Ba2SeS5 (C2); HSE; computed band gap 1.88 eV
tetragonal Ba2Ag2SeTeH2 (P4mm); GGA-PBEsol; bulk modulus 41 GPa
Ca2Cu3 (P-3m1); HISS; volume 24.7 Å³/atom
α-GeSe (Pnma), +1% uniaxial strain along [010]; DFT-LDA (remark: without LO-TO splitting); highest phonon wavenumber at q = 0 (without LO–TO splitting) 216 cm-1; vs lab value: unstrained GeSe (gamma, hexagonal layered, P63mc): highest zone-centre phonon 269 cm⁻¹ (Raman spectroscopy)
monoclinic Zn5S2SeTe2 (Cm), +2% (001) biaxial strain, out-of-plane dimension fixed; GGA-PBEsol; elastic strain energy 7.846 meV per atom; mean in-plane stress (negative in compression) 2.611 GPa
tetragonal CuGa3Sb2Se2 (P-4m2); r²SCAN0; volume 25.0 Å³/atom
orthorhombic MoAsP (Pmn21); TM; volume 17.2 Å³/atom
rhombohedral BaCaBiAsO6 (R3); HSE; computed min. direct gap 3.774 eV; directionally averaged hole effective mass (harmonic mean) 0.988 m_0
pyrochlore scandium pyrosilicate (Fd-3m), at 4 GPa; HSE; unit-cell edge length a 9.225 Å; density ρ 4.367 g cm⁻³; nearest-neighbor distance averaged over all atoms 1.831 Å; shortest Sc–neighbor distance in the first coordination shell 1.997 Å; longest center-to-vertex distance in the Sc coordination polyhedron 1.997 Å; relative change in volume ΔV/V0 -1.427 %; vs lab value: Sc2Si2O7 (Fd-3m) at ambient pressure: a = 9.287 Å (powder, X-ray diffraction); Sc2Si2O7 (pyrochlore, Fd-3m) at ambient pressure: density 4.28 g/cm³
tetragonal BaCa4Cd (P4/mmm), ε_biax = +3% in the (001) plane; HSEsol; computed band gap 0.00 eV
orthorhombic Y2Rh2Cu (Immm); r²SCAN; lowest optical-branch frequency at the BZ center (negative for an imaginary mode) 100.7 cm-1
tetragonal aluminium arsenide (AlAs) (P42/mnm); GGA-PBEsol (remark: without LO-TO splitting); highest phonon wavenumber at q = 0 (without LO–TO splitting) 373 cm-1; vs lab value: AlAs (zinc blende, F-43m): highest zone-centre phonon 363 cm⁻¹ (Raman)
Cd2HgZnTe4 (Cm); Stillinger-Weber (force field); lowest optical-branch frequency at the BZ center (negative for an imaginary mode) 46.98 cm-1
cubic LiHfPdIn (F-43m); GGA-PBEsol; volume 16.7 Å³/atom
tetragonal CeSnO4 (P4/nmm), superlattice period 2 + 2; GGA-PBEsol; volume 12.1 Å³/atom
triclinic SrB2SiS6 (P1); r²SCAN (remark: without LO-TO splitting); highest phonon wavenumber at q = 0 (without LO–TO splitting) 711 cm-1